Relaxed structures from a DFT study of Pd on Si's site in Si2CN4 (Aea2)

They can include metastable forms and reference structures, such as a clean host or a free molecule. Learned potentials proposed many of the starting structures, and made any amorphous part.

A periodic cell (C24N96PdSi47, charge -4), relaxed in r2SCAN:
168
Lattice="0 -13.9259 0 0 0 -14.5487 10.9346 -6.963 -7.2743" pbc="T T T"
Pd 10.593 -17.974 -21.373
C 10.747 -7.2 -21.388
N 10.436 -19.992 -21.321
N 10.006 -15.934 -20.997
Si 10.354 -16.651 -19.478
Si 7.692 -18.046 -19.44
Si 8.784 -9.772 -19.429
N 8.425 -8.147 -19.164
C 8.198 -6.958 -19.22
N 7.919 -5.789 -19.186
C 10.924 -13.976 -18.797
N 7.551 -10.726 -18.655
N 10.274 -10.176 -18.658
N 8.868 -17.133 -18.606
N 10.712 -15.136 -18.56
Si 8.724 -16.76 -16.967
Si 7.702 -11.112 -16.989
Si 4.926 -9.833 -16.957
Si 10.421 -9.758 -17.003
Si 5.991 -4.169 -16.992
N 10.779 -8.125 -16.758
C 8.194 -13.945 -16.712
N 8.1 -12.739 -16.74
N 5.327 -8.197 -16.703
C 5.467 -7 -16.748
N 5.613 -5.801 -16.738
N 8.277 -15.144 -16.612
N 7.494 -17.74 -16.218
N 10.226 -17.115 -16.188
N 6.193 -10.774 -16.227
N 3.429 -10.214 -16.237
N 8.912 -10.133 -16.229
N 4.766 -3.216 -16.227
Si 4.893 -16.762 -14.556
Si 8.757 -9.781 -14.553
Si 7.639 -18.066 -14.545
Si 10.38 -16.751 -14.531
Si 6.038 -11.111 -14.543
Si 3.231 -9.927 -14.532
Si 2.22 -4.272 -14.543
N 5.27 -15.129 -14.305
N 10.722 -15.102 -14.27
C 5.479 -13.94 -14.319
C 10.904 -13.913 -14.316
N 5.71 -12.756 -14.275
N 2.921 -8.243 -14.342
N 8.372 -8.155 -14.292
C 2.824 -7.05 -14.343
C 8.188 -6.962 -14.303
N 2.781 -5.835 -14.29
N 8.003 -5.773 -14.25
N 0.198 -1.442 -14.115
N 6.123 -17.714 -13.802
N 8.854 -17.102 -13.803
N 2.19 -10.919 -13.774
N 7.566 -10.764 -13.797
N 4.857 -10.115 -13.828
N 10.268 -10.117 -13.791
N 0.678 -4.049 -13.81
N 3.384 -3.202 -13.811
Si 2.161 -11.11 -12.157
Si 8.71 -16.743 -12.12
Si 7.706 -11.084 -12.107
Si 4.933 -9.797 -12.146
Si 10.435 -9.768 -12.107
Si 0.538 -4.256 -12.109
Si 5.962 -4.14 -12.123
Si 3.224 -2.794 -12.146
N 2.888 -15.107 -11.875
N 8.288 -15.106 -11.914
C 8.2 -13.906 -11.889
N 5.319 -8.16 -11.863
C 5.445 -6.962 -11.889
C 2.673 -13.915 -11.8
N 8.107 -12.702 -11.816
N 10.86 -8.162 -11.837
N 5.575 -5.762 -11.849
N 0.217 -5.825 -11.663
N 2.479 -12.74 -11.637
N 7.478 -17.713 -11.394
N 10.222 -17.074 -11.419
N 6.186 -10.728 -11.38
N 3.458 -10.174 -11.355
N 8.909 -10.088 -11.368
N 2.046 -3.794 -11.376
N 4.747 -3.163 -11.39
N 0.717 -10.633 -11.337
Si 7.652 -18.009 -9.696
Si 10.435 -16.864 -9.673
Si 4.898 -16.703 -9.723
Si 6.028 -11.063 -9.7
Si 0.543 -11.041 -9.718
Si 3.281 -9.783 -9.713
Si 8.787 -9.74 -9.672
Si 2.2 -4.136 -9.705
N 10.86 -15.202 -9.502
N 5.159 -15.046 -9.523
C 0.014 -13.887 -9.49
C 5.434 -13.876 -9.496
C 2.759 -6.947 -9.454
N 7.941 -5.746 -9.455
N 0.18 -12.697 -9.421
N 5.691 -12.699 -9.42
N 2.953 -8.134 -9.443
N 8.488 -8.098 -9.397
C 8.229 -6.915 -9.441
N 2.582 -5.752 -9.39
N 6.118 -17.643 -8.963
N 8.836 -17.01 -9.021
N 7.532 -10.684 -8.953
N 2.053 -10.7 -8.918
N 10.275 -10.195 -8.944
N 4.803 -10.11 -8.946
N 0.691 -3.76 -8.948
N 3.397 -3.151 -8.948
N 7.665 -15.077 -7.507
Si 8.69 -16.55 -7.303
C 7.842 -13.91 -7.28
Si 2.208 -11.055 -7.255
Si 7.697 -11.107 -7.282
Si 4.966 -9.731 -7.279
Si 0.531 -4.13 -7.28
Si 5.99 -4.054 -7.278
Si 3.238 -2.788 -7.275
Si 10.5 -9.865 -7.243
C 5.46 -6.894 -7.068
N 5.582 -5.696 -7.054
N 2.813 -15.095 -7.021
C 2.705 -13.891 -7.042
N 2.595 -12.693 -7.006
N 8.008 -12.727 -7.011
N 5.327 -8.095 -7.03
N 0.147 -5.755 -7.027
N 7.461 -17.599 -6.522
N 0.692 -10.711 -6.511
N 6.184 -10.687 -6.527
N 8.927 -10.166 -6.54
N 3.452 -10.094 -6.535
N 2.039 -3.779 -6.525
N 4.739 -3.128 -6.517
Si 6.043 -11.086 -4.863
Si 2.204 -4.154 -4.851
Si 4.925 -16.736 -4.834
Si 0.542 -11.071 -4.814
Si 3.3 -9.803 -4.844
N 0.15 -12.726 -4.681
C 0.036 -13.919 -4.637
C 5.471 -13.913 -4.62
N 5.676 -12.725 -4.641
N 2.948 -8.163 -4.57
C 2.766 -6.975 -4.622
N 2.595 -5.78 -4.626
N 5.258 -15.099 -4.54
N 2.104 -10.784 -4.154
N 6.143 -17.71 -4.109
N 4.82 -10.147 -4.103
N 0.687 -3.826 -4.104
N 3.407 -3.188 -4.092
Si 2.152 -11.17 -2.423
Si 0.526 -4.229 -2.422
Si 3.232 -2.859 -2.403
N 2.735 -12.79 -2.341
C 2.769 -13.983 -2.233
C 0.033 -7.05 -2.221
N 0.139 -5.837 -2.194
N 2.834 -15.189 -2.098
N 0.623 -10.977 -1.892
N 2.054 -3.89 -1.679

A periodic cell (C12N48PdSi23, charge -4), relaxed in r2SCAN with forces of up to 0.11 eV/Å left:
84
Lattice="10.9346 0 0 5.4673 -6.963 -7.2743 5.4673 6.963 -7.2743" pbc="T T T"
C 16.378 0.013 -14.356
C 10.546 -0.094 -13.938
N 13.741 -1.226 -11.944
N 19.353 -1.207 -11.879
C 19.08 -0.03 -11.914
N 18.717 1.119 -11.857
C 13.663 -0.029 -11.781
N 13.583 1.152 -11.551
Si 8.797 4.052 -9.751
Si 7.656 -4.213 -9.718
Si 13.167 -4.118 -9.706
Si 15.917 -2.889 -9.658
Si 10.386 -2.845 -9.715
Si 11.534 2.803 -9.69
Si 16.972 2.804 -9.72
Si 14.272 4.142 -9.678
N 10.642 -1.176 -9.557
N 16.302 -1.208 -9.542
C 10.925 -0.007 -9.466
C 16.421 -0.015 -9.526
N 16.531 1.194 -9.469
N 11.19 1.163 -9.314
N 17.071 -3.95 -9.161
N 11.643 -3.765 -8.969
N 8.905 -3.255 -8.953
N 14.321 -3.088 -8.993
N 7.571 3.09 -8.968
N 13.037 3.198 -8.918
N 10.287 3.738 -8.932
N 15.788 3.786 -8.945
N 12.984 -1.121 -7.534
Si 11.51 -4.12 -7.284
Si 14.014 -2.551 -7.344
C 13.23 0.035 -7.268
Si 7.705 2.731 -7.29
Si 13.179 2.837 -7.252
Si 10.412 4.131 -7.278
Si 15.969 4.185 -7.263
Si 8.737 -2.973 -7.242
N 11.112 -5.763 -7.079
Pd 5.906 -3.282 -6.989
N 8.424 -1.285 -7.005
C 8.261 -0.096 -7.047
N 8.112 1.111 -7.031
N 13.469 1.19 -6.966
N 5.533 5.722 -6.979
N 10.705 5.787 -7.035
N 13.02 -3.781 -6.557
N 7.809 -4.104 -6.475
N 10.343 -3.128 -6.538
N 6.187 3.07 -6.549
N 11.664 3.238 -6.51
N 8.905 3.732 -6.541
N 14.424 3.779 -6.541
N 15.247 -2.046 -6.403
N 15.643 -5.978 -6.339
Si 5.05 -2.724 -4.98
Si 13.21 -4.16 -4.89
Si 10.442 -2.81 -4.852
Si 6.028 2.75 -4.866
Si 8.736 4.131 -4.869
Si 14.254 4.126 -4.875
Si 7.711 -4.208 -4.825
Si 11.491 2.867 -4.828
N 11.066 1.227 -4.67
N 10.763 -1.162 -4.566
C 10.925 0.032 -4.642
N 5.659 1.141 -4.572
C 5.554 -0.052 -4.37
N 13.053 3.139 -4.158
N 11.697 -3.732 -4.107
N 3.547 -3.326 -4.112
N 8.952 -3.185 -4.067
N 5.458 -1.224 -4.1
N 7.543 3.129 -4.123
N 4.823 3.745 -4.119
N 10.249 3.831 -4.13
N 6.232 -3.813 -4.047
C 2.789 -0.089 -2.294
N 2.711 1.112 -2.341
N 2.879 -1.295 -2.215
C 8.26 0.013 -2.166
N 8.04 1.199 -2.176
N 8.461 -1.176 -2.114

A periodic cell (C24N96PdSi47, charge -4), relaxed in r2SCAN with forces of up to 0.16 eV/Å left:
168
Lattice="0 -13.9259 0 0 0 -14.5487 10.9346 -6.963 -7.2743" pbc="T T T"
C 10.443 -7.022 -21.264
N 10.016 -19.867 -21.029
N 9.725 -15.978 -20.96
Si 10.47 -16.628 -19.536
Si 7.689 -18.06 -19.45
Si 8.765 -9.747 -19.409
C 8.1 -6.959 -19.174
N 8.379 -8.136 -19.1
N 7.726 -5.815 -19.141
N 8.958 -17.232 -18.658
N 10.857 -15.134 -18.647
N 7.551 -10.736 -18.645
N 10.264 -10.143 -18.649
Si 8.769 -16.812 -17.03
Si 7.699 -11.137 -16.98
Si 10.415 -9.782 -16.984
Si 5.993 -4.136 -17.009
Si 4.946 -9.803 -16.937
N 8.333 -15.172 -16.766
C 8.21 -13.974 -16.785
C 5.472 -6.969 -16.757
N 5.577 -5.765 -16.765
N 8.074 -12.771 -16.737
N 5.365 -8.17 -16.692
N 10.78 -8.164 -16.69
N 7.507 -17.733 -16.242
N 10.245 -17.14 -16.193
N 6.191 -10.779 -16.214
N 3.441 -10.165 -16.214
N 8.91 -10.165 -16.216
N 4.771 -3.183 -16.235
Si 7.65 -18.072 -14.568
Si 4.901 -16.765 -14.558
Si 2.183 -4.237 -14.553
Si 10.383 -16.767 -14.536
Si 6.045 -11.123 -14.529
Si 3.267 -9.911 -14.498
Si 8.751 -9.793 -14.546
N 5.252 -15.132 -14.283
N 10.708 -15.114 -14.289
C 5.474 -13.946 -14.302
C 10.893 -13.925 -14.31
N 5.717 -12.766 -14.26
Pd 0.415 -10.207 -14.263
N 8.355 -8.168 -14.3
C 2.785 -7.048 -14.289
C 8.179 -6.975 -14.324
N 2.596 -5.847 -14.295
N 7.998 -5.785 -14.286
N 3.003 -8.226 -14.225
N 0.025 -1.214 -14.191
N 6.135 -17.722 -13.818
N 8.863 -17.123 -13.801
N 2.314 -11.036 -13.758
N 7.575 -10.786 -13.783
N 4.886 -10.116 -13.801
N 10.265 -10.118 -13.788
N 0.674 -3.874 -13.811
N 3.399 -3.237 -13.818
Si 3.217 -2.844 -12.153
Si 8.71 -16.754 -12.121
Si 2.181 -11.175 -12.116
Si 7.714 -11.103 -12.094
Si 4.945 -9.819 -12.115
Si 10.427 -9.754 -12.105
Si 0.507 -4.209 -12.135
Si 5.967 -4.163 -12.141
N 2.843 -15.167 -11.885
N 8.264 -15.121 -11.943
C 8.202 -13.92 -11.89
N 10.832 -8.14 -11.854
C 5.461 -6.992 -11.883
N 5.588 -5.791 -11.901
C 2.692 -13.969 -11.781
N 8.133 -12.716 -11.791
N 5.338 -8.188 -11.8
N 0.106 -5.795 -11.792
N 2.557 -12.79 -11.589
C 0.015 -6.996 -11.625
N 7.472 -17.716 -11.395
N 10.206 -17.074 -11.381
N 6.192 -10.766 -11.362
N 8.906 -10.092 -11.362
N 2.031 -3.839 -11.385
N 4.738 -3.207 -11.401
N 0.721 -10.754 -11.313
N 3.461 -10.199 -11.338
Si 7.633 -18.02 -9.698
Si 4.877 -16.721 -9.74
Si 0.559 -11.108 -9.686
Si 6.04 -11.097 -9.682
Si 3.288 -9.814 -9.692
Si 8.773 -9.735 -9.671
Si 2.184 -4.174 -9.712
Si 10.405 -16.817 -9.625
N 5.104 -15.055 -9.589
N 10.749 -15.127 -9.538
C 5.418 -13.896 -9.51
C 10.899 -13.942 -9.492
N 7.919 -5.746 -9.458
C 0.023 -13.929 -9.402
N 5.715 -12.733 -9.386
N 2.961 -8.168 -9.411
N 8.405 -8.107 -9.416
C 2.749 -6.985 -9.445
C 8.181 -6.92 -9.449
N 2.552 -5.793 -9.404
N 0.201 -12.743 -9.3
N 6.101 -17.644 -8.97
N 8.8 -17.022 -8.984
N 3.382 -3.185 -8.958
N 2.067 -10.736 -8.894
N 7.543 -10.703 -8.939
N 4.812 -10.145 -8.931
N 10.273 -10.118 -8.937
N 0.681 -3.8 -8.945
N 7.452 -15.033 -7.547
Si 8.484 -16.461 -7.348
C 7.734 -13.883 -7.293
Si 7.708 -11.092 -7.263
Si 4.967 -9.753 -7.268
Si 0.522 -4.147 -7.269
Si 5.954 -4.093 -7.292
Si 3.225 -2.803 -7.287
Si 2.212 -11.073 -7.227
Si 10.469 -9.706 -7.242
N 2.797 -15.108 -7.056
C 5.426 -6.918 -7.078
N 5.495 -5.716 -7.098
C 2.701 -13.904 -7.028
N 8.01 -12.731 -7.005
N 5.34 -8.122 -7.01
N 0.134 -5.768 -6.996
N 2.602 -12.706 -6.943
N 7.447 -17.659 -6.554
N 0.695 -10.707 -6.489
N 6.185 -10.704 -6.513
N 3.456 -10.107 -6.514
N 8.916 -10.131 -6.524
N 2.033 -3.791 -6.522
N 4.733 -3.13 -6.529
Si 4.916 -16.714 -4.85
Si 0.537 -11.05 -4.79
Si 6.039 -11.076 -4.844
Si 3.303 -9.789 -4.83
Si 2.192 -4.145 -4.841
N 5.192 -15.067 -4.584
C 0.025 -13.899 -4.622
C 5.438 -13.888 -4.623
N 0.152 -12.705 -4.63
N 5.67 -12.707 -4.603
N 2.953 -8.149 -4.564
C 2.756 -6.963 -4.608
N 2.566 -5.772 -4.601
N 6.162 -17.635 -4.114
N 2.103 -10.766 -4.136
N 4.822 -10.125 -4.082
N 0.682 -3.794 -4.092
N 3.407 -3.182 -4.098
Si 2.176 -11.128 -2.409
Si 0.512 -4.17 -2.404
Si 3.237 -2.833 -2.412
N 2.74 -12.753 -2.31
C 2.773 -13.949 -2.227
N 2.836 -15.157 -2.119
N 0.107 -5.773 -2.146
N 0.652 -10.884 -1.868
N 2.053 -3.854 -1.684

A periodic cell (C24N96PdSi47, charge -3, atomic moments summing to 0.9 μB), relaxed in r2SCAN with forces of up to 0.18 eV/Å left:
168
Lattice="0 -13.9259 0 0 0 -14.5487 10.9346 -6.963 -7.2743" pbc="T T T"
N 10.933 -8.243 -21.52
N 10.122 -16.557 -21.016
Si 7.664 -18.045 -19.389
Si 10.335 -16.597 -19.404
Si 8.754 -9.748 -19.444
N 8.367 -8.128 -19.186
C 8.168 -6.937 -19.169
N 7.927 -5.763 -19.047
C 10.887 -13.881 -18.912
N 10.65 -15.041 -18.686
N 7.539 -10.72 -18.671
N 10.254 -10.107 -18.663
N 8.854 -17.108 -18.589
Si 7.702 -11.097 -17.003
Si 4.941 -9.809 -16.996
Si 10.411 -9.732 -16.997
Si 5.979 -4.154 -16.968
Si 8.702 -16.743 -16.942
C 10.924 -20.83 -16.77
N 8.115 -12.721 -16.756
N 5.343 -8.178 -16.75
C 5.469 -6.979 -16.754
C 8.192 -13.926 -16.717
N 10.771 -8.104 -16.727
N 5.598 -5.78 -16.7
N 8.261 -15.126 -16.61
N 6.189 -10.757 -16.251
N 3.442 -10.176 -16.266
N 7.485 -17.726 -16.197
N 10.22 -17.084 -16.192
N 8.902 -10.112 -16.236
N 4.757 -3.191 -16.221
Si 4.909 -16.733 -14.552
Si 6.023 -11.091 -14.567
Si 3.25 -9.845 -14.576
Si 8.751 -9.773 -14.555
Si 7.646 -18.059 -14.525
Si 10.389 -16.742 -14.527
Si 2.209 -4.194 -14.539
Pd 0.454 -11.903 -14.403
N 2.966 -8.169 -14.367
N 5.305 -15.109 -14.301
N 10.752 -15.103 -14.266
C 5.475 -13.915 -14.331
C 10.921 -13.912 -14.322
N 5.664 -12.725 -14.301
N 8.366 -8.149 -14.28
C 2.804 -6.982 -14.335
C 8.192 -6.955 -14.294
N 2.678 -5.779 -14.241
N 8.017 -5.764 -14.248
N 6.127 -17.698 -13.795
N 8.871 -17.1 -13.786
N 2.169 -10.813 -13.806
N 7.549 -10.757 -13.818
N 4.842 -10.092 -13.842
N 10.262 -10.126 -13.802
N 0.686 -3.879 -13.811
N 3.397 -3.156 -13.804
Si 2.137 -11.068 -12.183
Si 4.921 -9.78 -12.155
Si 8.742 -16.751 -12.097
Si 7.68 -11.1 -12.135
Si 10.425 -9.797 -12.113
Si 0.53 -4.142 -12.128
Si 5.979 -4.13 -12.119
Si 3.25 -2.761 -12.133
N 2.939 -15.064 -11.855
N 8.371 -15.112 -11.858
C 8.21 -13.921 -11.884
N 8.049 -12.724 -11.859
N 5.315 -8.151 -11.853
C 5.451 -6.954 -11.897
N 5.586 -5.755 -11.88
C 2.686 -13.878 -11.829
N 10.836 -8.189 -11.833
N 0.191 -5.742 -11.784
N 2.446 -12.706 -11.713
N 7.489 -17.691 -11.374
N 10.242 -17.13 -11.379
N 6.161 -10.74 -11.402
N 0.656 -10.625 -11.386
N 3.423 -10.141 -11.384
N 8.898 -10.133 -11.386
N 2.038 -3.732 -11.378
N 4.761 -3.165 -11.376
Si 7.665 -18.084 -9.695
Si 4.928 -16.741 -9.701
Si 6.008 -11.097 -9.724
Si 0.512 -11.029 -9.739
Si 3.279 -9.773 -9.726
Si 8.765 -9.795 -9.695
Si 2.193 -4.122 -9.717
Si 10.465 -16.933 -9.633
N 7.862 -5.837 -9.607
N 5.233 -15.099 -9.459
C 5.444 -13.915 -9.483
N 0.141 -12.674 -9.467
C 8.175 -6.993 -9.505
C 2.742 -6.948 -9.479
N 2.519 -5.762 -9.482
N 10.839 -15.258 -9.423
N 5.643 -12.726 -9.45
N 8.442 -8.168 -9.404
N 2.968 -8.13 -9.412
N 2.03 -10.694 -8.963
N 7.518 -10.749 -8.973
N 10.256 -10.237 -8.962
N 4.793 -10.138 -8.969
N 0.688 -3.739 -8.957
N 6.148 -17.685 -8.942
N 8.897 -17.187 -8.941
N 3.417 -3.184 -8.944
N 7.886 -15.116 -7.429
Si 8.711 -16.655 -7.282
Si 2.194 -11.072 -7.296
Si 7.692 -11.123 -7.294
Si 4.956 -9.765 -7.302
Si 10.45 -9.796 -7.287
Si 0.535 -4.126 -7.289
Si 6.007 -4.11 -7.26
Si 3.259 -2.806 -7.275
C 7.972 -13.933 -7.237
N 9.649 -20.067 -7.136
C 2.718 -13.907 -7.075
N 2.574 -12.711 -7.065
C 10.332 -7.137 -7.084
C 5.468 -6.939 -7.06
N 2.86 -15.106 -7.035
N 8.041 -12.739 -7.003
N 5.332 -8.139 -7.038
N 0.156 -5.753 -7.045
N 5.587 -5.74 -7.024
N 6.172 -10.729 -6.552
N 8.903 -10.155 -6.552
N 3.44 -10.125 -6.565
N 7.494 -17.673 -6.501
N 0.69 -10.729 -6.523
N 2.044 -3.777 -6.528
N 4.763 -3.154 -6.513
Si 6.035 -11.096 -4.88
Si 3.295 -9.802 -4.881
Si 2.199 -4.161 -4.855
Si 4.913 -16.735 -4.832
Si 0.553 -11.104 -4.83
N 0.195 -12.762 -4.686
C 0.045 -13.952 -4.64
C 5.47 -13.916 -4.618
N 5.686 -12.732 -4.629
N 2.935 -8.166 -4.615
C 2.771 -6.975 -4.645
N 2.617 -5.778 -4.625
N 5.248 -15.101 -4.546
N 2.107 -10.781 -4.168
N 6.127 -17.694 -4.085
N 4.816 -10.14 -4.135
N 0.678 -3.854 -4.105
N 3.396 -3.184 -4.094
Si 2.223 -11.188 -2.461
N 2.866 -12.781 -2.399
Si 0.524 -4.265 -2.423
Si 3.224 -2.847 -2.408
C 2.827 -13.974 -2.262
C 0.039 -7.103 -2.191
N 0.175 -5.893 -2.199
N 2.821 -15.176 -2.097
N 0.698 -11.029 -1.867
N 2.045 -3.875 -1.683

A periodic cell (C12N48PdSi23, charge -3, atomic moments summing to 0.8 μB), relaxed in r2SCAN with forces of up to 0.14 eV/Å left:
84
Lattice="10.9346 0 0 5.4673 -6.963 -7.2743 5.4673 6.963 -7.2743" pbc="T T T"
C 16.361 0.056 -14.332
N 19.274 -1.223 -11.857
C 19.108 -0.031 -11.904
N 18.917 1.158 -11.879
N 13.791 -1.086 -11.832
C 13.605 0.113 -11.813
N 13.429 1.297 -11.684
Si 7.653 -4.217 -9.742
Si 13.143 -4.103 -9.701
Si 15.93 -2.937 -9.668
Si 10.374 -2.814 -9.712
Si 16.907 2.76 -9.69
Si 11.437 2.881 -9.687
Si 8.676 4.126 -9.668
Si 14.201 4.151 -9.666
N 10.732 -1.159 -9.538
C 10.891 0.037 -9.526
N 11.042 1.235 -9.465
N 16.328 -1.277 -9.358
C 16.433 -0.082 -9.43
N 16.538 1.129 -9.445
N 17.045 -4.047 -9.22
N 11.627 -3.735 -8.95
N 8.878 -3.209 -8.971
N 14.359 -3.174 -8.955
N 7.489 3.111 -8.926
N 12.952 3.203 -8.923
N 15.707 3.74 -8.932
N 10.2 3.804 -8.91
Si 11.457 -4.082 -7.27
Si 8.721 -2.809 -7.29
Si 14.189 -2.78 -7.277
Si 13.082 2.823 -7.253
Si 15.853 4.134 -7.256
Si 10.367 4.191 -7.25
N 13.475 -1.207 -7.228
N 8.533 -1.097 -7.234
Si 7.665 2.831 -7.238
N 6.868 -6.472 -7.137
C 13.46 -0.009 -7.127
C 8.311 0.068 -7.078
N 11.023 -5.71 -7.04
N 13.418 1.193 -6.982
N 10.783 5.817 -7.022
C 6.03 6.605 -7.033
Pd 5.73 -4.694 -6.932
N 8.125 1.252 -6.876
N 16.083 5.728 -6.888
N 12.982 -3.807 -6.526
N 10.29 -3.078 -6.526
N 15.631 -2.872 -6.471
N 6.135 3.129 -6.519
N 11.574 3.214 -6.508
N 14.335 3.744 -6.54
N 8.834 3.891 -6.521
N 7.589 -3.621 -6.444
Si 13.127 -4.159 -4.852
Si 7.613 -4.036 -4.864
Si 14.203 4.119 -4.879
Si 10.396 -2.799 -4.827
Si 4.872 -2.744 -4.832
Si 6.017 2.83 -4.837
Si 11.44 2.864 -4.809
Si 8.714 4.263 -4.835
N 10.991 1.226 -4.655
C 10.909 0.025 -4.607
N 10.817 -1.179 -4.514
C 5.4 0.045 -4.462
N 5.746 1.201 -4.527
N 5.061 -1.102 -4.326
N 13.016 3.134 -4.177
N 11.603 -3.815 -4.094
N 8.895 -3.132 -4.054
N 7.518 3.249 -4.097
N 4.777 3.775 -4.111
N 10.229 3.887 -4.131
N 6.144 -3.613 -4.03
N 3.384 -3.227 -4.047
N 2.844 1.152 -2.448
C 2.788 -0.036 -2.276
C 8.195 0.015 -2.172
N 7.983 1.202 -2.205
N 2.76 -1.239 -2.106
N 8.386 -1.175 -2.093

A periodic cell (C12N48PdSi23, charge -3, atomic moments summing to 0.8 μB), relaxed in r2SCAN with forces of up to 0.23 eV/Å left:
84
Lattice="10.9346 0 0 5.4673 -6.963 -7.2743 5.4673 6.963 -7.2743" pbc="T T T"
C 16.398 0.063 -14.353
C 11.12 -0.323 -14.028
C 19.163 -0.014 -11.972
N 18.909 1.162 -11.992
N 19.387 -1.198 -11.895
N 13.795 -1.125 -11.854
C 13.669 0.08 -11.816
N 13.564 1.274 -11.698
Si 7.658 -4.225 -9.735
Si 13.178 -4.085 -9.688
Si 15.951 -2.939 -9.676
Si 10.385 -2.818 -9.723
Si 16.954 2.731 -9.728
Si 11.485 2.876 -9.707
Si 8.717 4.087 -9.688
Si 14.256 4.168 -9.667
N 10.669 -1.147 -9.56
C 16.497 -0.107 -9.497
C 10.93 0.03 -9.525
N 16.593 1.1 -9.528
N 16.41 -1.301 -9.424
N 11.184 1.211 -9.44
N 17.055 -4.054 -9.194
N 11.649 -3.718 -8.96
N 8.892 -3.233 -8.972
N 14.371 -3.102 -8.963
N 15.738 3.663 -8.954
N 7.526 3.074 -8.945
N 12.978 3.265 -8.926
N 10.231 3.765 -8.918
N 13.18 -1.091 -7.475
Si 11.503 -4.066 -7.281
Si 8.699 -2.881 -7.285
Si 14.111 -2.551 -7.325
Si 7.717 2.746 -7.259
Si 13.139 2.893 -7.262
Si 15.979 3.99 -7.275
Si 10.368 4.188 -7.268
N 8.412 -1.196 -7.166
C 13.334 0.084 -7.243
C 8.353 -0.004 -7.096
N 10.71 5.84 -7.061
N 11.158 -5.717 -7.047
N 8.338 1.204 -6.975
N 13.472 1.258 -6.976
N 5.777 5.427 -6.991
Pd 5.4 -4.198 -6.811
N 14.415 3.8 -6.553
N 7.578 -3.763 -6.464
N 13.014 -3.695 -6.539
N 10.276 -3.132 -6.537
N 15.509 -2.255 -6.469
N 6.157 2.868 -6.528
N 11.628 3.28 -6.521
N 8.845 3.848 -6.525
N 5.618 -6.147 -6.447
Si 13.161 -4.134 -4.887
Si 10.426 -2.79 -4.854
Si 4.906 -2.715 -4.872
Si 14.257 4.122 -4.881
Si 7.669 -4.068 -4.847
Si 6.047 2.732 -4.818
Si 11.481 2.881 -4.838
Si 8.731 4.218 -4.842
C 10.968 0.035 -4.661
N 11.064 1.235 -4.695
N 10.87 -1.169 -4.586
N 5.775 1.146 -4.363
C 5.489 -0.026 -4.261
N 13.047 3.151 -4.17
N 11.636 -3.797 -4.118
N 6.191 -3.658 -4.058
N 3.433 -3.25 -4.069
N 8.926 -3.101 -4.068
N 5.227 -1.183 -4.063
N 7.547 3.201 -4.1
N 4.825 3.751 -4.126
N 10.254 3.863 -4.138
N 2.784 1.123 -2.352
C 2.771 -0.076 -2.253
N 2.775 -1.282 -2.117
N 8.555 -1.134 -2.064
C 8.307 0.048 -2.135
N 8.057 1.229 -2.149
